* In5SnBiSb2Te (P1): hybrid DFT (HSE06) cell volume per atom 36.4 Å3/atom
* orthorhombic Al₃PSb₂ (Imm2), +1.5% biaxial strain in the (001) plane: PBEsol+D3 cell volume per atom 26.3 Å3/atom
* tetragonal Ba₃BeN₂O (P4/mmm): HISS+SOC cell volume per atom 20.4 Å3/atom
* AgZn2InO4 (I-42m): r2SCANh cell volume per atom 13.7 Å3/atom
* rhombohedral ordered CGe₀.₅Si₃.₅ (R3m): DFT (PBEsol) cell volume per atom 15.9 Å3/atom
* trigonal MgZn₇S₂O₆ (P3m1): SevenNet-l3i5 (machine-learned potential) cell volume per atom 14.0 Å3/atom
* cubic calcium metasilicate perovskite (Pm3̄m): optPBE-vdW cell volume per atom 9.4 Å3/atom; vs experiment: CaSiO3 (P-1): volume 12.56 Å³/atom (diffraction)
* monoclinic In₂C₃N₆ (C2/m): DFT (PBEsol) cell volume per atom 11.5 Å3/atom